{"formula": "Ag2ZnSiTe4", "sg": "I-4, no. 82", "case": "neutral V_Ag defect", "xc": "r²SCAN+rVV10", "vacancy-induced Δμ_tot [μ_B]": 0.00}
{"formula": "SrCu7P8N16(001) slab", "sg": "I-4, no. 82", "xc": "DFT (r2SCAN)", "E_surf [J m-2]": 0.2}
{"formula": "Ca6N2Te3", "sg": "R-3c, no. 167", "xc": "an estimate of Ce³⁺'s light (PBEsol ΔSCF and a learned potential's force constants)", "predicted Stokes shift ΔS of the Ce³⁺ activator [eV]": 0.63, "est. emission FWHM per band (Ce³⁺ doublet, 300 K) [meV]": 315}
{"formula": "Sc3Te(131) slab", "sg": "Cmcm, no. 63", "xc": "r²SCAN+rVV10", "E_surf [J m-2]": 1.1}